Simulation summary

Q: What does GGA-PBEsol give for the (100) facet of ZnCa2O3 (Immm, No. 71) (9.7-Å-thick slab)?
A: The surface energy is 1.44 J/m².

Task: estimate the SCAN result for AlB2-type HfB2.
Answer: density of states within about 0.4 eV of the Fermi level 0.096 states/eV per atom

Task: estimate the GGA-PBEsol result for arsenic replacing sulfur (site 2 of 4) in Cd8S4SeTe3 (Pm, No. 6) (substituted fraction x = 1/8).
Answer: substitution energy 1.77 eV

Task: estimate the r²SCAN result for AlAgSiTe3Se (P1, No. 1).
Answer: volume 29.6 Å³ per atom

Task: estimate the BEEF-vdW result for a neutral sulfur vacancy (4-fold site) in PdV4S8 (I-4m2, No. 119) (calculated in a cell of 26 atoms).
Answer: density of states within about 0.4 eV of the Fermi level 0.664 states/eV per atom, spin polarisation near the Fermi level 13.95 %, net spin moment of the cell 9.791 μB and largest spin moment on one atom 1.366 μB

Q: What does r²SCAN give for Co2Cr2V3Ta (I4mm, No. 107) (remark: doubtful)?
A: The volume is 12.9 Å³ per atom.

Q: What does HSE give for the (010) facet of AlGaIn2Se6 (C2/c, No. 15) (8.2-Å-thick slab)?
A: The electron affinity is 4.88 eV.

Q: What does GGA-PBEsol give for the (100) surface of PbSnSe2 (P4/nmm) (8.7 Å film)?
A: The mean distance to the nearest neighbour is 2.802 Å, the distance between the film's outermost nuclei is 6.351 Å and the shortest distance between two atoms is 2.770 Å.

Q: What does rVV10 give for Nb2MoSe2Te4 (P3m1)?
A: The energy of formation is -0.37 eV per atom.

Task: estimate the rev-vdW-DF2 result for a neutral tin vacancy in SnPtRh2 (P4/mmm, No. 123) (calculated in a cell of 32 atoms).
Answer: density of states within about 0.4 eV of the Fermi level 0.975 states/eV per atom

Q: What does r²SCAN give for a neutral C interstitial in SrRu2BGe2 (P4/mmm) (24-atom cell, from the pure elements)?
A: The defect formation energy is 1.69 eV.

Q: What does r2SCAN+D3(BJ) give for the (100) surface of ScAl2Si (I-4m2) (5.8 Å film)?
A: The density of states within about 0.2 eV of the Fermi level is 0.619 states/eV per atom.

Task: estimate the GGA-PBEsol result for the (001) surface of Ta2MoGe2Si4 (C2) (6.6 Å film).
Answer: density of states within about 0.2 eV of the Fermi level 0.795 states/eV per atom

Q: What does WC give for a neutral H vacancy in LiNiH3 (Pm-3m) (40-atom cell) (remark: doubtful)?
A: The density of states within about 0.4 eV of the Fermi level is 0.169 states/eV per atom.

Q: What does MACE-MPA-0 (machine-learned potential) give for Ag substituting for Pd in SrMgPdGe2 (I-4m2) (1 in 5)?
A: The substitution energy is 0.78 eV.

Q: What does HSE give for the (11-20) facet of Cd2MgSTe2 (P3m1, No. 156) (4.4-Å-thick slab)?
A: The electron affinity is 3.18 eV.

Q: What does DFT-LDA give for CaAgZnSi2 (I-4m2)?
A: The density of states within about 0.4 eV of the Fermi level is 0.201 states/eV per atom.

Task: estimate the PBEsol+DMFT result for scandium replacing yttrium in double perovskite MoYBa2O6 (substituted fraction x = 1/4).
Answer: largest lasting moment of a d shell in the paramagnet 0.935 μB and largest instantaneous moment of a d shell 1.737 μB

Q: What does GGA-PBEsol give for platinum replacing ruthenium in RuB2 (Pmmn, No. 59) (substituted fraction x = 1/8)?
A: The substitution energy is 1.82 eV.

Q: What does DFT-LDA give for a film with its surfaces parallel to the (110) planes of GaGe2Bi (≈8 Å thick, Bi → Sn substitution at the outermost Bi sites)?
A: The work function is 4.33 eV.

Task: estimate the TM result for strontium replacing lead in PbAuNaTe2 (P-1, No. 2) (substituted fraction x = 1/6) (remark: doubtful: it includes the strain energy of another functional's geometry).
Answer: substitution energy -2.78 eV

Task: estimate the r2SCAN+D3(BJ) result for the (001) surface of NbPt2Pd6 (C2/m) (17.7 Å film).
Answer: surface energy 2.14 J/m²

Q: What does TASK give for a neutral Mn vacancy in Rb2NaMnH6 (P-3m1) (60-atom cell)?
A: The net spin moment of the cell is 13 μB.

Task: estimate the GGA-PBEsol result for a neutral niobium vacancy in PtMo2Nb (P4_2/mmc, No. 131) (calculated in a cell of 32 atoms).
Answer: density of states within about 0.4 eV of the Fermi level 1.064 states/eV per atom

Task: estimate the RS-DDH result for PdRb2I2Br4 (I4/mmm, No. 139).
Answer: calculated widest gap near the Fermi level 1.303 eV and calculated gap between filled and empty levels 1.303 eV

Task: estimate the HSE result for the (100) facet of AgK4Cl5 (I4, No. 79) (4.8-Å-thick slab).
Answer: calculated smallest direct gap 4.832 eV

Experiment gives undoped SnHgTl2Se4 (I-42m) a band gap of 1.26 eV.
Q: What does r²SCAN give for copper replacing mercury in SnHgTl2Se4 (I-42m, No. 121) (substituted fraction x = 1/4)?
A: The calculated widest gap near the Fermi level is 0.920 eV and the calculated gap between filled and empty levels is 0.000 eV.

Task: estimate the r²SCAN result for a neutral bismuth vacancy in BiIn2NiPd (P3m1, No. 156) (30-atom supercell, referenced to the pure elements).
Answer: defect formation energy 0.54 eV

Task: estimate the r2SCAN+SOC result for Pt7Pd5Sc2Mg2 (I-42m, No. 121).
Answer: density of states within about 0.4 eV of the Fermi level 0.766 states/eV per atom

Q: What does PET-OMAD-S (machine-learned potential) give for a neutral boron interstitial in ZnPt3Ba2Si4 (P-4m2, No. 115) (30-atom supercell, referenced to the pure elements)?
A: The defect formation energy is 1.02 eV.

Task: estimate the HSE result for a neutral Mo vacancy in WMo2Al (P42/mmc) (32-atom cell).
Answer: density of states within about 0.4 eV of the Fermi level 0.397 states/eV per atom

Q: What does r2SCAN+D3(BJ) give for Sb2SeTe2 (P2/m, No. 10)?
A: The hole mass (harmonic mean over directions) is 0.122 m_e.